Computed values

Formula  Symmetry  System  Theory  Calculated VBM–CBM gap [eV]  expt.
Al4AsP3  #215  -  RPBE  1.42  -
chalcopyrite CuInSe2  I-42d  (110) surface, 4.1 Å film  hybrid DFT (HSE06)  2.26  bulk CuInSe2 (I-42d): band gap 1.01 eV
Li4NCl  #166  -  HSE06@PBE  2.88  -
zinc-blende BP  F-43m  (110) surface, 8.0 Å film  LAK  1.01  bulk BP (F-43m): band gap 2.1 eV